Compound  Space group  System  Functional  Remark  Formation energy [eV/atom]  measured
rhombohedral Sb$_2$Se$_3$  R$\bar{3}$m  two-dimensional crystal, 1 layer  PET-MAD-S 1.6+D3(BJ) (machine-learned potential)  -  -0.22  -
hexagonal InGaO$_3$  -  -  DFT-PBEsol  -  -1.82  -
ordered Si$_{0.75}$Ge$_{0.25}$O$_2$  P$\bar{4}$m2  -  DFT-PBEsol  doubtful: it includes the strain energy of another functional's geometry  -2.42  -
rock-salt AgCl  Fm-3m  -  WC  doubtful: it includes the strain energy of another functional's geometry  -0.42  formation enthalpy = -127 kJ/mol (cubic, 298 K)
InGa2Sb3  Cm  -  DFT-r2SCAN  -  -0.22  -
CaPd2As2  I4/mmm  -  DFT-PBEsol  -  -0.75  -
IrRhZnGe  F-43m  -  AM05  doubtful: it includes the strain energy of another functional's geometry  -0.36  -
ZrTiO4  C2/m  -  DFT-r2SCAN  doubtful: it includes the strain energy of another functional's geometry  -3.55  ZrTiO4 (alloy, Pbcn): formation enthalpy = -2024 kJ/mol, or -3.497 eV/atom (298 K, oxide-melt solution calorimetry)
TaMo$_3$N$_4$  C2/m  -  PET-OMat-S (machine-learned potential)  -  -0.62  -
MoPI  P6$_3$mc  -  DFT (LDA)  doubtful: it includes the strain energy of another functional's geometry  -0.20  -
Na$_2$LiN$_3$C$_3$O$_3$  Cm  -  PW91  doubtful: it includes the strain energy of another functional's geometry  -1.01  -
Al$_6$P$_2$As$_3$Sb  Cm  -  DFT-PBEsol  -  -0.39  -